Computed values

monoclinic SrSnSe₂ [Cm] by DFT-HSE06 -> volume 29.9 Å³/atom
orthorhombic ScHf₄Ti [Amm2], biaxially strained by -2.4% in the (100) plane by PET-OMat-S (machine-learned potential) -> volume 21.0 Å³/atom
cubic Cu₃AsS₄ [P4̄3m], [110] axis strained uniaxially by +2% by DFT-HSE06 (remark: doubtful) -> theoretical band gap 0.36 eV; vs experiment: unstrained Cu3AsS4 (Pmn21): band gap = 1.24 eV
tetragonal Ru₂Rh [I4/mmm] by SOGGA -> volume 13.3 Å³/atom
monoclinic Au₂Cu₂In [C2/m] by SevenNet-l3i5 (machine-learned potential) -> shear modulus (Hill average) 12.94 GPa, Young's modulus (Hill average) 37.25 GPa, Poisson's ratio (Hill average) 0.439, longitudinal speed of sound in a polycrystal 3.053 km/s, transverse speed of sound in a polycrystal 1.005 km/s, elastic Debye temperature 133.8 K
CuHg2BS4 [I-4] by vdW-DF3-opt1 -> lowest optical phonon at the zone centre (negative if imaginary) 30.43 cm⁻¹
orthorhombic La₄Zn₄As₃P [Imm2] by DFT-r2SCAN -> energy of formation -0.98 eV/atom
Cd5S2Te3 [I-4m2] by MACE-MPA-0 (machine-learned potential) -> energy of formation -0.53 eV/atom